First-principles data

Task: estimate the DFT-PBEsol result for GaAlNSb in P222_1, #17.
Answer: volume per atom 18.3 Å^3/atom

In experiments on GeO2 (P3221), the volume is 13.54 Å³/atom (298 K, diffraction).
Q: What does PET-OMAD-S+D3(BJ) (machine-learned potential) give for α-quartz GeO2 in P3221?
A: The volume per atom is 13.1 Å^3/atom.

When SnO2 (P42/mnm) is measured, the volume is 11.92 Å³/atom (diffraction).
Task: estimate the DFT-PBEsol result for pyrite-type tin dioxide.
Answer: volume per atom 11.7 Å^3/atom

Q: What does DFT-PBE give for Li3Al2 in R-3m, #166?
A: The volume per atom is 16.2 Å^3/atom.

Q: What does DFT-r2SCAN give for Si2GeC in P-4m2, #115?
A: The volume per atom is 15.1 Å^3/atom.

Task: estimate the DFT-PBE result for Ta3Hf2MnSb2 in Pm, #6.
Answer: volume per atom 18.8 Å^3/atom

Task: estimate the rev-vdW-DF2 result for Ge2Sc2Se5 in P-3m1.
Answer: volume per atom 23.5 Å^3/atom

Task: estimate the DFT-r2SCAN result for Ti3TaNbRu5 in Pm, #6.
Answer: volume per atom 15.0 Å^3/atom

Task: estimate the DFT-PBE result for Ge3C in R3m, #160.
Answer: volume per atom 17.9 Å^3/atom

Q: What does DFT-r2SCAN give for InGa2As3 in I-4m2?
A: The volume per atom is 24.6 Å^3/atom.

When Ti2O3 (R-3c) is measured, the volume is 10.53 Å³/atom (diffraction).
Task: estimate the MACE-MPA-0 (machine-learned potential) result for Th2S3-type titanium(III) oxide.
Answer: volume per atom 9.1 Å^3/atom

Q: What does PET-MAD-S 1.6 (machine-learned potential) give for HfZrN2 in P4/mmm, #123?
A: The volume per atom is 11.9 Å^3/atom.

Q: What does MACE-MPA-0 (machine-learned potential) give for Cu3HfSb2 in P4mm, #99?
A: The volume per atom is 18.4 Å^3/atom.

Task: estimate the DFT-PBEsol result for InGa2Al3As2P4 in Cm, #8.
Answer: volume per atom 21.9 Å^3/atom

Task: estimate the DFT-r2SCAN result for Na5Ag3Se4 in P-43m, #215.
Answer: volume per atom 23.5 Å^3/atom

Task: estimate the GFN1-xTB (tight binding) result for AlGa3N4 in Cm, #8.
Answer: volume per atom 12.8 Å^3/atom

Experimentally, Cs4Au7Sn2 (R-3m) has a volume of 30.41 Å³/atom (diffraction).
Q: What does DFT-PBEsol give for Cs4Au7Sn2 in R-3m, #166?
A: The volume per atom is 30.6 Å^3/atom.

Q: What does PET-OMat-S (machine-learned potential) give for ZrSi7C8 in P3m1, #156?
A: The volume per atom is 11.2 Å^3/atom.

Q: What does DFT-PBE give for HfZrTi2O8 in C222, #21?
A: The volume per atom is 13.1 Å^3/atom.

Q: What does SevenNet-0 (machine-learned potential) give for diiron silicide in P-3m1, #164?
A: The volume per atom is 10.8 Å^3/atom.

Task: estimate the DFT-PBEsol result for Pt3PdSi4 in Pmc2_1, #26.
Answer: volume per atom 14.9 Å^3/atom

Task: estimate the DFT-PBEsol result for BaSrZrTiO6 in Pmmm, #47.
Answer: volume per atom 13.2 Å^3/atom

Q: What does EAM (force field) give for Ta2WMo2 in C2/m, #12?
A: The volume per atom is 16.5 Å^3/atom.

Task: estimate the GFN1-xTB (tight binding) result for SnSi5Ge3C3 in Cm, #8.
Answer: volume per atom 16.7 Å^3/atom

Task: estimate the DFT-PBEsol result for Co3NiSi2 in Pm, #6.
Answer: volume per atom 10.3 Å^3/atom

Q: What does PET-OMat-S (machine-learned potential) give for HfZrAs4 in Pmn2_1, #31?
A: The volume per atom is 19.2 Å^3/atom.

Task: estimate the DFT-PBEsol result for niobium phosphide in P-6m2, #187.
Answer: volume per atom 15.6 Å^3/atom

When Mo2CoS4 (C2/m) is measured, the volume is 15.82 Å³/atom (diffraction).
Task: estimate the PET-OMAD-S (machine-learned potential) result for Mo2CoS4 in C2/m.
Answer: volume per atom 14.5 Å^3/atom

Q: What does SevenNet-0 (machine-learned potential) give for In3AlO6 in R3, #146?
A: The volume per atom is 12.0 Å^3/atom.

Q: What does DFT-PBEsol give for SnGe2SiO8 in Pm?
A: The volume per atom is 9.7 Å^3/atom.

Q: What does DFT-PBEsol give for Nb3SbO10 in Cm, #8?
A: The volume per atom is 14.1 Å^3/atom.

Q: What does DFT (LDA) give for Se2S in P1, #1?
A: The volume per atom is 22.0 Å^3/atom.